{"compound": "Al4NP2Sb", "space_group": "P-4m2", "method": "MACE-MPA-0 (machine-learned potential)", "mean atomic volume [Å³/atom]": 19.3}
{"compound": "orthorhombic Al₂GaN₃", "space_group": "Immm, orthorhombic", "system": "at 2 GPa", "method": "HSE06", "theoretical energy band gap [eV]": 4.19, "measured": "Al2GaN3 (alloy, P63mc): band gap 4.87 eV (film, optical transmittance and reflectance)"}
{"compound": "AgGaTe2", "space_group": "I-42d", "method": "PBEsol", "mean atomic volume [Å³/atom]": 29.9, "measured": "volume 29.51 Å³/atom (diffraction)"}
{"compound": "tetragonal ZnTaTi₂", "space_group": "P4/mmm, tetragonal", "method": "optB88-vdW", "theoretical energy band gap [eV]": 0.00}
{"compound": "cubic AgNi₄Zr", "space_group": "F4̄3m, cubic", "system": "-1.2% biaxial strain in the (001) plane", "method": "PBEsol+DMFT", "maximum PM-phase persistent d-shell moment [μB]": 0.102, "max. instantaneous d moment [μB]": 1.013, "quasiparticle mass enhancement factor m*/mb": 1.539}
{"compound": "orthorhombic Ga₃AlPBi₃", "space_group": "Amm2, orthorhombic", "method": "HSE06", "remark": "without LO-TO splitting", "highest Γ-point phonon frequency [cm⁻¹]": 330}
{"compound": "CaPdAl6", "space_group": "P4/mmm", "system": "-0.8% biaxial strain in the (001) plane", "method": "SG4", "minimum optical phonon frequency ω_min at the Γ point (imaginary modes negative) [cm⁻¹]": 106.7}
{"compound": "TaNbAsSb", "space_group": "Pc", "method": "r²SCAN", "remark": "without LO-TO splitting", "highest Γ-point phonon frequency [cm⁻¹]": 283}